DFT results

When TlPdTe (C2/m) is calculated with r2SCAN+rVV10, the imaginary dielectric function ε_2 (interband only) at 3 eV is 12 and the imaginary dielectric function ε_2 (interband only) at 5 eV is 5.9.
We ran r2SCAN+rVV10 on EuUTe4 (Imm2) and found that its modulus of the Eu atomic spin moment with SO coupling is 6.67 μB and its modulus of the U atomic spin moment with SO coupling is 1.94 μB.
When Sn4Au3CaBa2 (No. 115) is calculated with DFT-r2SCAN, the worst-axis ρ_0λ is 62.6 ×10⁻¹⁶ Ω m².
When C6H10N18O2 (P-1) is calculated with r2SCAN+rVV10, the V/N is 9.7 Å^3/atom. Experimentally, it has a volume of 10.02 Å³/atom (173 K, diffraction).